Calculated properties

Within HSE06, Nb5Ni2 (I4/mmm) (external pressure of 16 GPa) is found to have a cell volume per atom of 14.7 Å³ per atom.
Within r2SCAN+D3(BJ), Hf2NbSe2Te4 (P3m1) is found to have a cell volume per atom of 27.4 Å³ per atom.
wurtzite BeSe (P63mc) was studied in SCAN, where its me* equals 0.39 m_e.
CaF2 (calcium fluoride) (P63/mmc) (external pressure of 12 GPa) was studied in PBEsol, where its cell volume per atom equals 10.6 Å³ per atom. In the lab, CaF2 (Fm-3m) at ambient pressure shows a volume of 13.50 Å³/atom (100 K, diffraction).
NaBiTi2O6 (sodium bismuth titanate) (R3) ((0001)-plane biaxial strain: -2.4%) was studied in LDA, where its me* equals 1.36 m_e.
ZrNi2Sb (Fm-3m) was studied in vdW-DF-C09, where its DOS within ~0.2 eV of EF equals 0.368 states/eV per atom and its average Fermi velocity equals 6.022 10⁵ m/s.
VSe (vanadium monoselenide) (Cmcm) was studied in PBEsol, where its bulk modulus K equals 95 GPa.
ordered GaP0.5As0.375Sb0.125 (P3m1) was studied in LDA (remark: doubtful: it includes the strain energy of another functional's geometry), where its formation energy per atom equals -0.29 eV per atom.
half-Heusler LiInSi was studied in MACE-MPA-0 (machine-learned potential), where its cell volume per atom equals 20.4 Å³ per atom.
Rb2TlBr3 (Immm) was studied in HSE06, where its calculated band-gap energy equals 4.55 eV.
K2UO4 (potassium uranate) (I4/mmm) was studied in CHGNet 0.3.0 (machine-learned potential), where its cell volume per atom equals 18.2 Å³ per atom. As measured, it has a volume of 17.62 Å³/atom (diffraction).
Within MGGAC, ordered Hf0.25Zr0.75S0.25Te1.75 (P3m1) is found to have a DOS within ~0.4 eV of EF of 0.188 states/eV per atom.
Within PET-OMat-S (machine-learned potential), Pd2NiSn (P4/nmm) is found to have a stiffness matrix element C44 of 66.41 GPa, a Poisson's ratio from the Hill-averaged bulk and shear moduli of 0.373, a longitudinal sound velocity vl (polycrystalline) of 4.416 km s⁻¹, a polycrystalline shear wave velocity of 1.988 km s⁻¹ and a Debye characteristic temperature from elastic data of 269.0 K.
Within r²SCAN, Co2Ag2Ru (I4mm) (remark: doubtful: it relaxed to a cell whose proportions differ from the given one's by over 8%) is found to have a formation energy per atom of 0.26 eV per atom.
Within MACE-MPA-0 (machine-learned potential), Co5PdGe3 (Amm2) is found to have a Voigt–Reuss–Hill shear modulus of 61.37 GPa, a VRH-averaged elastic modulus E of 164.1 GPa, a Poisson's ratio from the Hill-averaged bulk and shear moduli of 0.337, a longitudinal sound velocity vl (polycrystalline) of 5.266 km s⁻¹, a polycrystalline shear wave velocity of 2.613 km s⁻¹ and a Debye characteristic temperature from elastic data of 374.2 K.
C2N2Se3 (Pnma) was studied in r2SCAN+D3(BJ), where its mh* (harmonic average over directions) equals 1.349 m_e.
PdAgZnAl (P42/mmc) was studied in r²SCAN, where its ρ equals 8.584 g/cm^3 and its average nearest-neighbour interatomic distance equals 2.684 Å.
Within PBEsol, In2ScB2N5 (Cm) is found to have a cell volume per atom of 10.6 Å³ per atom.
ordered Ge0.125Si0.875 (I-42m) was studied in GFN1-xTB (tight binding), where its lowest zone-centre optic mode frequency (negative when imaginary) equals 107.0 cm^-1.
Ni3RhPt4 (I4/mmm) was studied in SevenNet-l3i5 (machine-learned potential) (remark: without LO-TO splitting), where its ω_max(Γ) equals 236 cm^-1.
Within LDA, BeMnTe2 (I-42d) is found to have a formation energy per atom of -0.02 eV per atom.
Within LDA, Tl3SeO3F3 (R3m) is found to have a cell volume per atom of 15.9 Å³ per atom.
Hf3Mn2Pd (P4/mmm) (+1% biaxial strain in the (110) plane) was studied in SCAN+rVV10, where its DOS within ~0.2 eV of EF equals 0.279 states/eV per atom.
Within WC, ScMnRh2 (P4/mmm) is found to have an orbital part of the moment on the most strongly magnetic element of 0.026 Bohr magnetons.
Within r²SCAN, Cr3Co (Pm-3n) is found to have a DOS within ~0.2 eV of EF of 0.815 states/eV per atom, a spin polarisation in the vicinity of the Fermi level of 7.49 % and a highest spin moment of any atom of 1.469 Bohr magnetons.
TaW2Pb (Ama2) was studied in N12, where its calculated band-gap energy equals 0.00 eV.
Co4Ga (I4/m) (-1.2% biaxial strain in the (001) plane) was studied in HSE06, where its calculated band-gap energy equals 0.00 eV.
BaPdS2 (Cmcm) was studied in LDA (remark: doubtful), where its mh* (harmonic average over directions) equals 1.228 m_e.
Within r²SCAN, AuRh7 (Fm-3m) (-2.4% uniaxial strain along [110]) is found to have a DOS within ~0.2 eV of EF of 1.572 states/eV per atom, a strain energy per atom of 9.479 meV/atom and a σ (uniaxial, tension positive) of -9.443 GPa.
Ca7In3O2 (Cmmm) (external pressure of 1.5 GPa) was studied in SCAN+rVV10, where its DOS within ~0.4 eV of EF equals 0.306 states/eV per atom.
Zr2Ru6C (Fm-3m) was studied in PET-MAD-S 1.6 (machine-learned potential), where its bulk modulus K equals 225 GPa.
Within r²SCAN, La4SnTe4 (C2/m) is found to have an average of the 6 shortest interatomic distances from the La site of 3.263 Å.